Formula, Space group, Case, Theory, Remark, Result, experiment
half-Heusler HfNiSi, -, -, PBE, -, hole eff. mass (directional harmonic avg.) 0.680 m0; Hill shear modulus 87.53 GPa; Hill Young's modulus EH 220.9 GPa; elastic modulus C11 269.2 GPa; elastic modulus C44 88.56 GPa, -
SnGe5Se2Te4, Cm, -1% uniaxial strain along [001], PET-OMat-S (machine-learned potential), -, V/N 27.5 Å³ per atom, -
In4Te2SeS, P3m1, -, PBE+D3(BJ), -, theoretical minimum direct band gap 0.251 eV, -
TaMoSSe3, P3m1, ε_biax = +1% in the (0001) plane, LDA, -, DOS within ~0.2 eV of EF 0.450 states/eV per atom, -
AlIn2GaO6, R3, -, PBE, doubtful: it includes the strain energy of another functional's geometry, E_form -1.89 eV atom⁻¹, -
ZrSiO4, F-43m, ε_biax = -1% in the (110) plane, LDA, -, energy relative to the unstrained structure 1.479 meV per atom; direction-averaged in-plane stress σip (positive for tension) -1.021 GPa, -
CaSc2Si2O8, P-3c1, -, PBE, -, E_form -3.12 eV atom⁻¹, -
InBBi2, R3m, -, r2SCAN+D3(BJ), -, DOS within ~0.2 eV of EF 0.492 states/eV per atom; mean magnitude of the group velocity on the Fermi surface 6.669 10⁵ m/s, -
Lu4PdGe8, Pmm2, under 10 GPa pressure, PBEsol, -, longest Pd bond length in the first coordination shell 2.472 angstrom; change in cell volume -8.767 %, -
Fe4Co, Fmmm, [100] axis strained uniaxially by +3%, MEAM (force field), -, energy relative to the unstrained structure 3.318 meV per atom; stress along the uniaxial loading direction (positive for tension) 2.900 GPa, -
NbVNi6, C2/m, +2% uniaxial strain along [001], PBEsol, -, a-axis lattice constant 8.072 angstrom; b 3.500 angstrom; c 7.207 angstrom; volumetric mass density 9.032 g/cm3; average nearest-neighbor distance ⟨dNN⟩ 2.481 angstrom; shortest Nb nearest-neighbour distance 2.532 angstrom, -
MgZnO2, Pmc21, -, PBE, -, lowest q = 0 optical phonon frequency ν_opt (minus sign if imaginary) 101.4 cm-1; mean clamped-ion dielectric constant 3.688; mean long-wavelength refractive index 1.920, -
ZrSi4C2Ge3, R3m, -, rev-vdW-DF2, -, DOS within ~0.2 eV of EF 0.414 states/eV per atom, -
Ag2TaNbO6, R3, "+3.6% biaxial strain in the (0001) plane, other dimensions held", PBE, -, conduction-band effective mass 0.89 m0, -
Li4BaN2, I4_1/amd, ε_biax = -0.5% in the (110) plane, PBEsol, -, a-axis lattice constant 3.833 angstrom; c 27.89 angstrom; volumetric mass density 3.130 g/cm3; average nearest-neighbor distance ⟨dNN⟩ 2.088 angstrom; shortest Li nearest-neighbour distance 1.921 angstrom; longest Li bond length in the first coordination shell 2.248 angstrom, -
BiTiO3, Pm-3m, under 2 GPa pressure, r2SCAN, -, DOS within ~0.2 eV of EF 0.466 states/eV per atom, -
bcc Cs, -, -, r2SCAN, -, DOS within ~0.2 eV of EF 1.167 states/eV per atom; mean magnitude of the group velocity on the Fermi surface 6.182 10⁵ m/s, -
SnPS3, P21/c, -0.75% biaxial strain in the (001) plane, WC, doubtful: it includes the strain energy of another functional's geometry, energy relative to the unstrained structure -1.541 meV per atom, -
AuO2, Cmcm, -, LDA, -, DOS within ~0.2 eV of EF 0.776 states/eV per atom, -
AuCdIn8, C222, -, RPBE, -, V/N 28.7 Å³ per atom, -
NaTi4BiO8, R3m, -, SevenNet-0 (machine-learned potential), -, bulk modulus B 122 GPa, -
MgO, Fm-3m, "+1.6% biaxial strain in the (111) plane, other dimensions held", PBE, -, mean clamped-ion dielectric constant 3.209; mean long-wavelength refractive index 1.791; optical anisotropy Δn (ne − no) -0.007, "unstrained MgO (Fm-3m): electronic permittivity 2.95 (square of refractive index), refractive index 1.735 (at 589 nm)"
alpha-MoTe2, -, under 1 GPa pressure, PBEsol, -, hole eff. mass (directional harmonic avg.) 1.467 m0, -
TaMoGeSi3, P4mm, -, LDA, -, volumetric mass density 8.584 g/cm3; average nearest-neighbor distance ⟨dNN⟩ 2.621 angstrom; a-axis lattice constant 3.232 angstrom; c 8.034 angstrom; Ta-site bond length averaged over the 10 nearest neighbours 2.661 angstrom, -
Tb2Cr15Ir2, R-3m, -, PBE, -, E_form 0.16 eV atom⁻¹, -
Ba2H6CoO6, P2_1/c, ε_biax = +2.4% in the (010) plane, SevenNet-l3i5 (machine-learned potential), -, energy relative to the unstrained structure 2.261 meV per atom; direction-averaged in-plane stress σip (positive for tension) 1.277 GPa, -
GeSi2O6, C222, -2% uniaxial strain along [001], LDA, -, V/N 14.3 Å³ per atom, -
Ba2SrTi3O9, P4mm, ε_biax = +1.2% in the (001) plane, rigid-ion Morse (force field), doubtful, energy relative to the unstrained structure 2.424 meV per atom; direction-averaged in-plane stress σip (positive for tension) 2.539 GPa, -
AgBiPCl, Pmn2_1, [100] axis strained uniaxially by -1.5%, PBE+D3(BJ), -, V/N 23.1 Å³ per atom, -
GaAlAsP, Pm, [010] axis strained uniaxially by -4.5%, PET-MAD-S 1.6 (machine-learned potential), -, energy relative to the unstrained structure 16.82 meV per atom; stress along the uniaxial loading direction (positive for tension) -5.731 GPa, -
4H-ZnS, P63mc, started as P63mc (form 1), TPSS, -, theoretical minimum direct band gap 2.386 eV, band gap 3.85 eV (4H)
CePd2Ga2, P4/nmm, +0.75% biaxial strain in the (110) plane, PBEsol, -, net magnetization 0.14 μ_B/atom, -